Simulation summary

Formula; Space group; Method; Mean atomic volume [Å3/atom]; experiment
Na2LiCu3N2; C2/m; DFT (r2SCAN); 14.6; -
trigonal GaIn3Te4; P3m1, #156; HSE06+D3; 32.2; -
orthorhombic F6PbRa2; Fmm2, #42; DFT (r2SCAN); 20.5; -
MnSnO3; R3c; r2SCAN+U; 11.8; MnSnO3 (R-3): volume 12.02 Å³/atom (diffraction)
hexagonal GeNi2Sr; P63/mmc, #194; r2SCAN+rVV10; 18.8; -
CuP4S3I; P-1; r2SCAN+rVV10; 24.9; -
rhombohedral H5Ti2; R-3m, #166; DFT-PBEsol; 6.1; -
Pt2B; P-3m1; DFT-PBE; 13.4; -